First-principles data

Compound  Symmetry  System  Functional  Remark  Result  lab value
Mn4Co2SiGe  No. 115  -  PBEsol  -  V/N 11.0 Å³/atom  -
Au5In  No. 123  -  PBEsol  -  lowest zone-center optical phonon frequency (negative if imaginary) 40.46 cm⁻¹  -
Co2Sn3Pb  No. 42  at the lattice parameters of Rh2Sn3Pb  r²SCAN+rVV10  -  N(E) within ~0.2 eV of E_F 0.613 states/eV per atom  -
HfNi3Si4  No. 6  (010) biaxial strain, ε = -1.5%  WC  -  computed bandgap 0.00 eV  -
VFe2Al  No. 225  (001) plane strained biaxially by +1%, remaining dimensions unchanged  PET-OMat-S (machine-learned potential)  without LO-TO splitting  maximum zone-center phonon frequency (no LO-TO splitting) 369 cm⁻¹  -
La8Sb3As2S3  No. 12  +1% uniaxial deformation along [001], cell otherwise fixed  optB88-vdW  -  computed bandgap 0.00 eV  -
cubic BaVO3  -  +3% uniaxial deformation along [111], cell otherwise fixed  LDA  -  N(E) within ~0.2 eV of E_F 0.349 states/eV per atom  -
Cr2Ni2AgAu3  No. 69  at the lattice parameters of Cr2Pd2AgAu3  PBEsol  -  K_0 110 GPa  -
MgSb2O6  P-421m  -  PBEsol  doubtful: the gap is so narrow that the bands may be inverted  effective mass of electrons 0.19 m₀  -
Pb5STe4  No. 44  -  MACE-MPA-0 (machine-learned potential)  -  G_Hill 17.81 GPa; Hill Young's modulus E_H 45.58 GPa; polycrystalline Poisson's ratio ν (Hill average) 0.280; polycrystalline longitudinal sound velocity 2.758 km/s; transverse acoustic velocity v_T in polycrystalline form 1.525 km/s; θ_D from elastic constants 155.8 K  -
L12 Fe3Ga  Pm-3m  -1.5% uniaxial strain along [111]  PBEsol+DMFT  -  largest long-lived d-shell local moment in the paramagnetic state 1.627 μ_B; largest equal-time local magnetic moment of any d shell 2.241 μ_B  -
GaAl6NAs6  No. 8  -  PBEsol  -  V/N 20.5 Å³/atom  -
Ni2CuAl4  No. 160  -  EAM (force field)  doubtful: it relaxed to a cell whose proportions differ from the given one's by over 8%  second-order elastic constant C44 32.51 GPa; polycrystalline Poisson's ratio ν (Hill average) 0.325; polycrystalline longitudinal sound velocity 5.166 km/s; transverse acoustic velocity v_T in polycrystalline form 2.628 km/s; θ_D from elastic constants 360.2 K  -
Mg2Al2Se5  No. 164  P = 3 GPa  DD-RSH-CAM  -  computed direct band gap 2.766 eV  -
NpP (neptunium monophosphide)  No. 221  -  PET-OMat-S (machine-learned potential)  -  K_0 91 GPa  -
FePdNi4  No. 12  -  MACE-MPA-0 (machine-learned potential)  -  V/N 11.9 Å³/atom  -
PuS  P63/mmc  started as NiAs type  HSEsol  -  net spin moment 2.91 μB/atom  -
Ca2InSbO6  R3  -  RS-DDH  -  computed bandgap 4.48 eV  Ca2InSbO6 (P21/c): band gap = 4.5 eV (powder, diffuse reflectance)
zinc-blende CdS  F-43m  -  PBEsol  -  V/N 24.8 Å³/atom  volume = 24.81 Å³/atom (diffraction)
LuScH4F2  No. 139  -  HSE12s  -  computed bandgap 4.00 eV  -
LaCdPS  No. 166  +1.8% shear deformation between [0001] and [1-100]  optB88-vdW  -  effective mass of electrons 0.16 m₀  -
Ga5Al3N7As  No. 156  -  rVV10  -  N(E) within ~0.4 eV of E_F 0.094 states/eV per atom  -
C10H10Fe  No. 14  P = 3 GPa  r²SCAN+D3(BJ)  -  computed bandgap 3.09 eV  -
Hf4AgIn3  No. 139  (100) biaxial strain, ε = +1%  PBEsol  -  N(E) within ~0.2 eV of E_F 0.760 states/eV per atom; E(ε) − E(0) 1.774 meV atom⁻¹; mean biaxial stress (tension positive) 1.488 GPa  -
BaGd2Se3  No. 164  -  PBEsol  not the ground state  N(E) within ~0.2 eV of E_F 1.049 states/eV per atom; spin polarization near E_F -65.47 %; G_Hill 36.44 GPa; Hill Young's modulus E_H 91.49 GPa; second-order elastic constant C11 106.0 GPa; second-order elastic constant C12 28.59 GPa  -
ZrNb2Ti3Ge2Si  Amm2  -  MACE-MPA-0 (machine-learned potential)  -  formation enthalpy -0.69 eV atom⁻¹  -
Ti2Te3  No. 148  -  r2SCAN  -  V/N 25.4 Å³/atom  -
TiMo4  No. 12  (010) biaxial strain, ε = +3%  r2SCAN  -  lattice constant a 13.27 Å; unit-cell parameter b 4.302 Å; length of lattice vector c 2.859 Å; calculated density 8.868 g cm⁻³; average nearest-neighbor distance 2.673 Å; smallest first-neighbour distance of titanium 2.723 Å  -
HfTi4S10  No. 164  -  HSE06+D3(BJ)  -  computed direct band gap 1.288 eV  -
ScTi5N6  No. 12  P = 8 GPa  r2SCAN  -  N(E) within ~0.4 eV of E_F 0.365 states/eV per atom  -
Be2Hf  No. 191  +2.25% uniaxial deformation along [11-20], cell otherwise fixed  HSE06  -  computed bandgap 0.00 eV  -
HfV2Sn3  Cmcm  -  PBE  -  net spin moment 0.00 μB/atom  -